Computed values

Calculations on Zr2N2S (P63/mmc, #194) with DFT-PBE yield a shear modulus of 71.2 GPa and an E-modulus of 186 GPa.
Calculations on Sr2TiTaO6 (I4/m, #87) with DFT-r2SCAN yield a calculated density of 6.63 g/cm3, an energy relative to competing phases of -1 meV atom⁻¹, a cohesion energy of 6.67 eV per atom and a total DOS at the Fermi energy of 0.23 per eV per atom.
Calculations on Tl2CaTa2O7 (C2/m, #12) with r2SCAN+rVV10 yield a calculated density of 8.73 g/cm3, an energy relative to competing phases of 20 meV atom⁻¹ and a cohesion energy of 6.29 eV per atom.
With DFT-r2SCAN, we obtain for Ta4OsIr2Pd (P4/mmm, #123) a calculated density of 18.34 g/cm3, a cohesion energy of 7.75 eV per atom and a total DOS at the Fermi energy of 0.64 per eV per atom.
With DFT-PBE, we obtain for Cr5Ir2Si (Pmm2, #25) a total magnetic moment per atom of 0.00 Bohr magnetons per atom.
With r2SCAN+rVV10, we obtain for CsAuCl3 (P4/mbm, #127) (spin-restricted) a formation energy of -1.24 eV per atom.
With r2SCAN+rVV10, we obtain for W2Te3S (Cm) a formation energy of -0.27 eV per atom.
With r2SCAN+U, we obtain for FeS2O6F2 (C2, #5) a volume of 13.5 A^3/atom.
With DFT-HSE06, we obtain for scheelite-type AgTcO4 a computed bandgap of 2.74 eV.
With DD-r2SCANH, we obtain for Al2B2P2O11 (C2, #5) a difference between the lowest direct and fundamental band gaps (E_dir − E_g) in DD-r2SCANH of 0.00 eV.
With DFT-r2SCAN, we obtain for Na2CdHfF8 (I-4) a formation energy of -3.35 eV per atom.
With r2SCAN+U, we obtain for YMn2PdO6 (Cmmm, #65) a total magnetic moment per atom of 0.70 Bohr magnetons per atom.
Calculations on the (102) surface plane of YWC2 (Pnma, #62) with DFT-r2SCAN yield a WF of 3.27 eV.
With DFT-PBE, we obtain for YCuBeSi2 (I-4m2, #119) a shear modulus of 52 GPa and an E-modulus of 136 GPa.
Calculations on HfBe2 (I41/amd, #141) with DFT-r2SCAN yield a volume of 13.1 A^3/atom.
Calculations on Ca2Ag9Al8 (R-3m, #166) with DFT-r2SCAN yield a volume of 18.3 A^3/atom.
With DFT-r2SCAN, we obtain for MnRuIrGa (F-43m) a highest magnetic moment on any atom of 3.45 μ_B, a net magnetization of 0.00 T, a spin polarization ratio at the Fermi energy (absolute value) of 0.0 % and a min(E_non-FM) − E_FM of -103 meV per magnetic atom.
Calculations on CsRb2Br3 (P-3m1, #164) with DFT-r2SCAN yield a total magnetic moment per atom of 0.00 Bohr magnetons per atom.
With DFT-r2SCAN, we obtain for RhO(OH) (P21/c, #14) a total magnetic moment per atom of 0.00 Bohr magnetons per atom.
Calculations on CaCN2 (R-3m) with DFT-PBE yield a volume of 14.8 A^3/atom. As measured, it has a volume of 14.54 Å³/atom (diffraction).
With r2SCAN+D4, we obtain for ZrTaNbTe6 (P312) a total magnetic moment per atom of 0.00 Bohr magnetons per atom.
Calculations on Ta8HgSe (P4/nmm, #129) with r2SCAN+rVV10 yield a formation energy of -0.11 eV per atom.
Calculations on SeBr2 (R-3, #148) with DFT-HSE06 yield a computed lowest direct bandgap of 2.61 eV.
With DFT-PBE, we obtain for Li4BO2I3 (C2, #5) an energy relative to competing phases of 41 meV atom⁻¹.